SnCuAg2 [P4/mmm], with the lattice vectors of Pd2CuSn / DFT (PBEsol) / resistivity ρ at 300 K 5.0 uOhm cm
Al2Cu2Zn2ZrHf [P-4m2] / PET-OMAD-S (machine-learned potential) / average volume per atom 15.3 Å³/atom
PbMoO2 [C2/m] / MS0 / mean density of states in a window of roughly ±0.4 eV centred on E_F 0.433 states/eV per atom / maximum local spin moment 2.235 Bohr magnetons
SnFeMn2 [F-43m] / PET-OMat-S (machine-learned potential) / average volume per atom 13.5 Å³/atom
Pb6SSeTe4 [P3m1] / rVV10 / average volume per atom 33.4 Å³/atom
In2Ga4AsN3Sb2 [P1] / optB86b-vdW / mean density of states in a window of roughly ±0.4 eV centred on E_F 0.120 states/eV per atom
B2 RuV [Pm-3m], +1% (110) biaxial strain / r²SCAN+D3(BJ)-ATM / average volume per atom 13.4 Å³/atom [experimental value: unstrained RuV (Pm-3m): volume = 13.37 Å³/atom (diffraction)]
Cu5Ru [R32] / hybrid DFT (HSE06) / calculated band gap E_g 0.00 eV
ZnAlInO4 [Imma] / DFT (PBEsol) / bulk modulus 167 GPa
GaBiO3 [R-3] / rVV10 (remark: doubtful: it relaxed to a cell whose proportions differ from the given one's by over 8%) / hole conductivity effective mass (directional harmonic mean) 1.283 m0 / Hill shear modulus 33.51 GPa / E_VRH 84.34 GPa / elastic modulus C11 184.5 GPa / elastic modulus C12 79.94 GPa
Sn5SSe4 [C2/m] / PET-MAD-S 1.6 (machine-learned potential) / average volume per atom 26.9 Å³/atom
Al3Mo [Fmmm] / DFT (PBEsol) / mean density of states in a window of roughly ±0.4 eV centred on E_F 0.719 states/eV per atom / highest Gamma-point phonon wavenumber of the calculated cell 405.2 cm^-1
HfSc2MgO6 [R-3] / DFT (PBEsol) / Hill shear modulus 72.52 GPa / E_VRH 181.8 GPa / elastic modulus C11 344.0 GPa / elastic modulus C12 118.9 GPa / elastic modulus C13 43.10 GPa
Cd2ZnSeTe2 [P3m1] / DFT (r2SCAN) / formation energy per atom -0.62 eV per atom
TaGaSe4 [P2/c] / HSEsol / calculated E_g^dir 1.047 eV
CdMgLi2 [Fm-3m] / vdW-DF-cx / formation energy per atom -0.18 eV per atom
TiS [P63/mmc], -2.4% biaxial strain in the (10-10) plane / r²SCAN+rVV10 / average volume per atom 14.4 Å³/atom [experimental value: unstrained TiS (P63/mmc): volume = 15.18 Å³/atom (diffraction)]
Pt2B [Pnnm] / hybrid DFT (HSE06) / average volume per atom 13.0 Å³/atom
monoclinic GaTe, uniaxial strain ε = +4.5% along [010] / r²SCAN+D3(BJ) / minimum optical phonon frequency ω_min at the Γ point (imaginary modes negative) 40.16 cm^-1
ZnCd2MgTe4 [Pmm2] / HSE12 / average volume per atom 33.1 Å³/atom
YInSb2S8 [C2/m] / HSE06+D3(BJ) / hole conductivity effective mass (directional harmonic mean) 0.612 m0 / enthalpy of mixing ΔH_mix from the P2/m end members InSbS4 and YSbS4 10.83 meV/atom
ZnLa2O4 [I4/mmm] / r²SCAN+rVV10 / hole conductivity effective mass (directional harmonic mean) 0.728 m0
AlSr3 [P4/mmm] / hybrid DFT (HSE06) (remark: doubtful: it includes the strain energy of another functional's geometry) / formation energy per atom -0.05 eV per atom
Cs2GeCl5Br [I4mm] / DFT (PBEsol) / Hill shear modulus 6.14 GPa / E_VRH 15.57 GPa / elastic modulus C11 20.75 GPa / elastic modulus C12 5.45 GPa / elastic modulus C13 7.94 GPa
SnVTi2 [Ama2] / r²SCAN+SOC / formation energy per atom -0.22 eV per atom
KGeNO [Pmmn] / DFT (r2SCAN) (remark: without LO-TO splitting) / highest optical phonon frequency at Γ 701 cm^-1
Ca2ScRuO6 [Fm-3m] / HSEsol (remark: not the ground state) / average volume per atom 11.9 Å³/atom
Ba2SrMn2O8 [R-3m] / MACE-MPA-0 (machine-learned potential) (remark: without LO-TO splitting) / highest optical phonon frequency at Γ 839 cm^-1
AlCo3Ta2 [Cmmm] / DFT (PBEsol) / average volume per atom 13.0 Å³/atom
Hf3VP4 [P3m1] / HISS / calculated band gap E_g 0.00 eV
ZnPb2SnSeTe3 [Pm] / hybrid DFT (HSE06) / calculated band gap E_g 0.69 eV
SnGe5N8 [F-43m], +1.6% biaxial strain in (001), no Poisson relaxation / DFT (r2SCAN) / strain energy E_s 8.321 meV/atom / mean in-plane stress σ_∥ (positive = tensile) 7.643 GPa